[DFT-HSE06] HgInGaSe2 [P3m1]: computed energy band gap = 1.45 eV
[DFT-HSE06] WMo2Se4S2 [P3m1]: computed energy band gap = 0.92 eV
[r²SCANh] Re2B [P-3m1]: computed energy band gap = 0.00 eV [experiment: Re2B (hexagonal): band gap = 0 eV (a metal, no gap)]
[DFT-HSE06] InSeF [C2/m]: computed energy band gap = 1.86 eV
[DFT-HSE06] CdHTeF [P6_3]: computed energy band gap = 2.12 eV
[DFT-r2SCAN] YNiSi [Pnma]: computed energy band gap = 0.00 eV
[DFT-HSE06] BaPtBr4 [I4/mcm]: computed energy band gap = 2.38 eV
[DFT-HSE06] CaGaTeBr3 [P3m1]: computed energy band gap = 2.69 eV
[DFT-r2SCAN] RbCd(CO3)F [P-6]: computed energy band gap = 3.78 eV [experiment: RbCd(CO3)F (P-6c2): band gap = 5.35 eV (optical absorption edge)]
[DD-r²SCANH with spin-orbit coupling] BaSnBrCl3 [P2_1/m]: computed energy band gap = 4.85 eV
[DFT-HSE06] KSnGeH [P3m1]: computed energy band gap = 1.01 eV
[DFT-HSE06] SrZn3O4 [I-42m]: computed energy band gap = 2.98 eV
[DFT-HSE06] tetragonal Na3SbS4: computed energy band gap = 3.10 eV
[DFT-HSE06] ZnSeO4 [Pnma]: computed energy band gap = 4.52 eV
[DFT-r2SCAN] CsRb2SbO3 [P2_13]: computed energy band gap = 3.74 eV
[DFT-HSE06] Ga2SbSeBr [Pmn21]: computed energy band gap = 1.25 eV
[DFT-HSE06] rutile-type ZrO2 [P4_2/mnm]: computed energy band gap = 5.21 eV [experiment: ZrO2 (phase not stated): band gap = 5.8 eV (indirect)]
[DFT-HSE06] Rb2ZnCl4 [Pnma]: computed energy band gap = 5.98 eV
[DD-r²SCANH with spin-orbit coupling] BaScBr5 [C2/c]: computed energy band gap = 4.78 eV
[r²SCAN+rVV10] MgAl2S4 [P6_3mc]: computed energy band gap = 2.46 eV [experiment: MgAl2S4 (Pnma): optical gap = 4.33 eV (at 13 K, by optical absorption, on a single crystal)]
[DFT-r2SCAN] Mg2GeSe4 [Pnma]: computed energy band gap = 1.87 eV [experiment: band gap = 2.02 eV (orthorhombic, single crystal)]
[an optimally tuned hybrid with spin-orbit coupling] SrBiAlO4 [Cm]: computed energy band gap = 4.02 eV
[DFT-r2SCAN] La2Ni2AsP [P-6m2]: computed energy band gap = 0.00 eV
[DFT-HSE06] Cs2AgNbTe4 [Fddd]: computed energy band gap = 1.90 eV